formula, space group, case, functional, remark, result, expt.
rutile MnF2, P42/mnm, -, PBE+D3, D3 may have made this false, atomic volume 13.2 A^3/atom, volume = 13.11 Å³/atom (diffraction)
alamosite (PbSiO3), -, -, PBE+D3, -, "computed smallest direct band-gap energy Eg,dir 3.17 eV", -
rock-salt AgCl, -, -, vdW-DF3-opt2, -, heat of formation -0.55 eV/atom, "formation enthalpy = -127 kJ/mol (cubic, 298 K)"
FeB-type HfSi, -, -, vdW-DF3-opt2, -, heat of formation -0.81 eV/atom, "formation enthalpy = -34 kcal/mol (298 K, listed as formation energy)"
Ca2MgSi2O7, P-421m, -, HSEsol, -, high-frequency dielectric constant 2.69, -
Hg3AsS4Br, P63mc, at the r2SCAN geometry, an optimally tuned hybrid with spin-orbit coupling, -, "computed smallest direct band-gap energy Eg,dir 2.86 eV", -
Na2SiO3, Cmc21, -, r2SCAN0, -, unit-cell parameter a 10.462 angstrom; b-axis lattice constant 6.032 angstrom; c 4.764 angstrom, "a = 10.43, b = 6.02, c = 4.81 Å (diffraction, on the paper's own axes)"
Rb2CuCl4, Cmce, -, PBEsol, -, spin moment of copper 0.44 μ_B, -
spinel Na2WO4, -, -, LDA, -, heat of formation -2.38 eV/atom, formation enthalpy = -370.2 kcal/mol (298 K)
ZrAu2, I4/mmm, -, revPBE, -, magnetization M 0.07 Bohr magnetons per atom, -
Sc5Si3, P63/mcm, -, optB86b-vdW, -, heat of formation -0.80 eV/atom, formation enthalpy = -719.1 kJ/mol (solute-solvent drop calorimetry at 1473 K)
TlHgCl3, Pnma, -, PBE+D3, D3 may have made this false, heat of formation -0.91 eV/atom, -
RbFeMo2O8, P-3m1, -, BLYP, -, heat of formation -2.07 eV/atom, -
Nb2CAs MAX phase, -, -, optB88-vdW, -, unit-cell parameter a 3.347 angstrom; c 11.965 angstrom, "a = 3.31, c = 11.9 Å (MAX phase)"
α-Ag3VO4, -, at the r2SCAN geometry, PBE0, -, "computed smallest direct band-gap energy Eg,dir 3.18 eV", -
corundum-type V2O3, R-3c, -, LAK, -, bulk modulus B 210 GPa, "bulk modulus = 175 GPa (powder, X-ray diffraction under hydrostatic compression)"
zinc-blende BP, -, -, HSE06, -, heat of formation -0.49 eV/atom, "formation enthalpy = -0.598 eV/atom (cubic, 298 K)"
ZrTe3O8, Ia-3, -, PBE0, "of the electrons alone, at long wavelengths", refraction index 1.99; birefringence Δn 0.000, -
LiGaO2, Pna21, -, HSE06, -, computed energy band gap 5.05 eV, band gap = 5.2 eV
BaFeSi4O10, P4/ncc, -, vdW-DF2, -, elastic constant C33 88.8 GPa; elastic constant C44 19.3 GPa; elastic constant C66 38.6 GPa, -
NaSmP2S6, P21/c, -, rev-vdW-DF2, -, heat of formation -0.98 eV/atom, -
cubanite (CuFe2S3), Pnma, -, r2SCAN, -, unit-cell parameter a 6.222 angstrom; b-axis lattice constant 11.020 angstrom; c 6.422 angstrom, "a = 6.23, b = 11.12, c = 6.46 Å (diffraction, on the paper's own axes)"
CeS, Fm-3m, -, RPBE, in its own antiferromagnetic order, magnetization M 0.00 Bohr magnetons per atom, -
Na2ZnGe2S6, Cc, at the r2SCAN geometry, TASK, -, "computed smallest direct band-gap energy Eg,dir 3.44 eV", band gap = 3.25 eV
LuSi, Cmcm, -, optB86b-vdW, -, atomic volume 19.7 A^3/atom, -
CsYCdSe3, Cmcm, -, r2SCAN, -, atomic volume 32.1 A^3/atom, "volume = 30.91 Å³/atom (153 K, diffraction)"
schafarzikite (FeSb2O4), -, -, BEEF-vdW, in its own antiferromagnetic order, magnetization M 0.00 Bohr magnetons per atom, -
Li2PbGeS4, I-42m, -, rVV10, -, heat of formation -0.89 eV/atom, -
Pb4(BO3)2(SO4), P21/c, on the r2SCAN structure, CAM-B3LYP, -, "computed smallest direct band-gap energy Eg,dir 7.32 eV", band gap = 4.03 eV (monoclinic)
LaOBr, P4/nmm, -, PBE+D3, -, heat of formation -3.05 eV/atom, -
C16 Zr2Ni, I4/mcm, -, vdW-DF3-opt2, -, spin moment of nickel 0.00 μ_B, -
CsMnBr3, P63/mmc, -, HSE06, -, G_iso 4.12 GPa; orientation-averaged Young's modulus 11.1 GPa; effective isotropic Poisson ratio 0.347; elastic constant C11 21.2 GPa; elastic constant C12 7.5 GPa; elastic constant C13 4.0 GPa, -